Computed values

- BaPd2S4 in P2_1/m: r2SCAN meta-GGA elastic stiffness C46 -4.2 GPa
- Cl12NaPu5 in C2/m: r2SCAN+rVV10 calculated energy gap 0.00 eV
- Al3Ge2IrY3 in P-62m: r2SCAN meta-GGA per-atom electron population of the occupied Y(4d) states 2.1, yttrium 4d band centre (filled states only, Fermi level at zero) -2.87 eV, per-atom electron population of the occupied Ir(5d) states 8.1, iridium 5d band centre (filled states only, Fermi level at zero) -3.32 eV, per-atom electron population of the occupied Al(3p) states 2.1, aluminum 3p band centre (filled states only, Fermi level at zero) -3.80 eV
- CaGeO5Pd in C2/c: r2SCAN meta-GGA (remark: elastically unstable) elastic stiffness C11 185 GPa, elastic stiffness C12 80.0 GPa, elastic stiffness C13 57.3 GPa, elastic stiffness C22 283 GPa, elastic stiffness C23 83.4 GPa, elastic stiffness C33 197 GPa
- ordered Zr0.5Ti0.5CrFe in Cm: r2SCAN meta-GGA DOS at EF 0.59 per eV per atom
- CuFeMnS4 in P4_122: r2SCAN meta-GGA calculated energy gap 0.00 eV
- GeHPt2Pu in Cmcm: r2SCAN meta-GGA mean atoms-in-molecules (AIM) basin volume for Pu 20.4 Å3, mean atoms-in-molecules (AIM) basin volume for Pt 20.9 Å3, mean atoms-in-molecules (AIM) basin volume for Ge 13.6 Å3, mean atoms-in-molecules (AIM) basin volume for H 4.0 Å3
- AgGe3Y2 in Fmmm: r2SCAN meta-GGA formation enthalpy -0.62 eV per atom
- GePmS4Tl in P2_1/m: r2SCAN+rVV10 electron band mass 0.68 mₑ
- H2O4Pu in C2/m: r2SCAN+rVV10 electron effective mass along a 20 mₑ
- Au3Bi4 in C2/m: r2SCAN+rVV10 mean atoms-in-molecules (AIM) charge on Au -0.53 e, mean atoms-in-molecules (AIM) charge on Bi 0.40 e
- FrNd(SO4)2 in P-3: r2SCAN shifted to the HSE06 gap (remark: 4f levels left out) threshold energy for direct absorption of 1 per micrometer 7.15 eV, calculated absorption onset energy minus bandgap 0.02 eV, threshold energy for direct absorption of 10 per micrometer 7.27 eV, absorption coefficient at 589 nm from direct transitions 0.00 per μm, ideal solar cell efficiency for a 0.5 μm thick absorber with direct absorption only 0.0 %
- Ag4In2La3 in C2/m: r2SCAN meta-GGA elastic stiffness C11 83.0 GPa, elastic stiffness C12 55.7 GPa, elastic stiffness C13 45.4 GPa, elastic stiffness C22 112 GPa, elastic stiffness C23 48.7 GPa, elastic stiffness C33 78.1 GPa
- C5H6AgN3O3 in P1: r2SCAN+rVV10 average volume per atom 9.9 Å3/atom; vs experiment: volume = 10.51 Å³/atom (173 K, diffraction)
- ZrFe6Al6 in Immm: r2SCAN meta-GGA mean atoms-in-molecules (AIM) charge on Zr 1.43 e, mean atoms-in-molecules (AIM) charge on Fe -1.27 e, mean atoms-in-molecules (AIM) charge on Al 1.03 e
- F4NiZn in Cmmm: HSE06 hybrid DFT calculated energy gap 5.76 eV
- AgAuSc2 in Fm-3m: r2SCAN meta-GGA real part of the relative permittivity at 633 nm -2.2, imaginary relative permittivity (2nk) at 633 nm 5.4
- Ag4Br6Sn in Cm: r2SCAN+rVV10 principal EFG component Vzz at the Sn site 5.39 ×10²¹ V/m², asymmetry parameter of the electric field gradient at Sn 0.25
- K2O5TiZr in Cmc2_1: HSE06 hybrid DFT calculated energy gap 5.32 eV
- BaLiP in P-6m2: r2SCAN+rVV10 mean atoms-in-molecules (AIM) charge on Li 0.85 e, mean atoms-in-molecules (AIM) charge on Ba 1.26 e, mean atoms-in-molecules (AIM) charge on P -2.11 e
- NSc4Si2 in I4/mmm: r2SCAN meta-GGA R at λ = 450 nm 39 %, R at λ = 550 nm 46 %, R at λ = 633 nm 49 %, R at λ = 650 nm 49 %
- potassium ammonozincate in P-1: r2SCAN meta-GGA valence-band separation Ev1 − Ev2 0.05 eV
- Cu2NTa4 in Fd-3m: r2SCAN meta-GGA absorptive part of the interband relative permittivity at 0.5 eV 42, absorptive part of the interband relative permittivity at 0.75 eV 40, absorptive part of the interband relative permittivity at 1 eV 37, absorptive part of the interband relative permittivity at 1.25 eV 35, absorptive part of the interband relative permittivity at 1.5 eV 31, absorptive part of the interband relative permittivity at 2 eV 27
- ordered AgIn0.5Al0.5 in P4/mmm: r2SCAN meta-GGA per-atom electron population of the occupied Ag(4d) states 9.8, silver 4d band centre (filled states only, Fermi level at zero) -5.50 eV, per-atom electron population of the occupied In(5s) states 1.2, indium 5s band centre (filled states only, Fermi level at zero) -5.45 eV, per-atom electron population of the occupied In(5p) states 2.2, indium 5p band centre (filled states only, Fermi level at zero) -3.61 eV